Computed values

| formula | space group | case | theory | remark | result | measured |
|---|---|---|---|---|---|---|
| ordered CuInSe1.5S0.5 | C2 | (0 0 1) facet | r²SCAN | - | E_surf 0.45 J m⁻² | - |
| Bi8Ba8HCl39 | P2 | - | HSEsol | - | mean atomic volume 35.8 Å³ per atom | - |
| ZnGeN2 | P-4m2 | - | HSE06 | - | computed minimum direct band gap 2.51 eV; computed band gap with SOC 2.51 eV; D_calc 6.11 g/cm3; decomposition energy (negative if stable) 55 meV atom⁻¹ | ZnGeN2 (Pna21): band gap = 3.3 eV (approximate value); ZnGeN2 (beta-NaFeO2-type orthorhombic, Pna21): band gap = 3.4 eV (powder, UV-vis diffuse reflectance) |
| π-LuBO3 | - | (3 0 -1) facet | r²SCAN | - | E_surf 1.02 J m⁻² | - |
| NiCo3Mn2Ta2Sb4 | C2 | - | r²SCAN | - | net magnetization 0.75 μ_B/atom | - |
| Rh5Bi8 | P-1 | - | r²SCAN+rVV10 | - | net magnetization 0.00 μ_B/atom | - |
| NpCuCsSe2S | Cmcm | - | r²SCAN | - | D_calc 6.11 g/cm3; decomposition energy (negative if stable) -2 meV atom⁻¹; energy of cohesion 4.30 eV per atom | - |
| ordered Sr0.25Ca0.75CuN | Imm2 | - | r²SCAN | - | bulk modulus K 80 GPa | - |
| Al2Ga4Ir2Co3 | P-3m1 | (01-14) facet, nonmagnetic calculation | GGA-PBEsol | - | E_vac − EF 4.76 eV | - |
| ZrOSe | P4/nmm | - | r²SCAN+rVV10 | - | D_calc 6.06 g/cm3; decomposition energy (negative if stable) 9 meV atom⁻¹; energy of cohesion 6.52 eV per atom | - |
| Ti3Zr2Si4 | Pnma | - | r²SCAN | - | net magnetization 0.00 μ_B/atom | - |
| Sr5N3 | C2/m | - | r²SCAN+rVV10 | - | net magnetization 0.00 μ_B/atom | - |
| Ni4OF6 | P4/mbm | (110) surface, slab: large | the study of adsorption in HSE06 (starting from r²SCAN's structures) | - | energy of adsorption of CO from the Heyd–Scuseria–Ernzerhof (HSE06) functional -0.65 eV | - |
| Ga23Ru8Mg | Cm | - | r²SCAN | - | mean atomic volume 17.6 Å³ per atom | - |
| Mg22Ti6O27 | P2/m | - | r²SCAN | - | D_calc 3.97 g/cm3; decomposition energy (negative if stable) 47 meV atom⁻¹; energy of cohesion 5.44 eV per atom | - |
| Zn12Cd4S15 | I-43m | - | r²SCAN+rVV10 | - | net magnetization 0.00 μ_B/atom | - |
| AlBiSiO5 | P21/c | - | r²SCAN | - | formation enthalpy -2.59 eV per atom | - |
| 1T-FeTe2 | - | - | r²SCAN+rVV10 | - | net magnetization 0.00 μ_B/atom | - |
| Pb4Pt3Pd | P63/mmc | (11-20) facet | r²SCAN | - | E_surf 0.82 J m⁻² | - |
| Zr2Ba3S7 | Cmcm | - | r²SCAN+rVV10 | - | formation enthalpy -2.16 eV per atom | - |
| Cs3BP2 | C2/c | - | HSEsol | - | formation enthalpy -0.45 eV per atom | - |
| Mo8NaSb | P4/nmm | - | r²SCAN+rVV10 | - | mean atomic volume 17.5 Å³ per atom | - |
| γ-CuTi | - | - | r²SCAN | - | shear modulus G 67 GPa; E-modulus 174 GPa | CuTi (amorphous): Young's modulus = 98.1 GPa |
| Ca6GeAsN2 | P42/mnm | neutral N vacancy, N-rich | r²SCAN | - | defect formation enthalpy ΔHf 1.37 eV | - |
| BiRh2Ba7 | Cmc21 | (1 1 0) facet | RPBE | relaxed again to a volume 11% larger than its try's | N adsorption energy (RPBE) -0.43 eV | - |
| MnCoY2O6 | Cm | - | HSE06 | - | formation enthalpy -2.67 eV per atom | - |
| ordered RuSn0.25Ge0.5Si0.25 | P1 | - | r²SCAN | - | net magnetization 0.00 μ_B/atom | - |
| V6CN | P1 | - | r²SCAN | - | shear modulus G 98 GPa; E-modulus 257 GPa | - |
| V4TiMg15O20 | P21/m | - | r²SCAN+U | - | bulk modulus K 170 GPa | - |
| Si7O4N2 | P21 | (1 0 0) facet | r²SCAN | - | E_surf 1.86 J m⁻² | - |
| PaThCN | P4/mmm | - | r²SCAN, for its lowest face | - | surface energy γ 1.23 J m⁻²; Φ 2.37 eV | - |
| Mg3Ge3V2O12 | R3 | - | r²SCAN+U | - | formation enthalpy -2.42 eV per atom | - |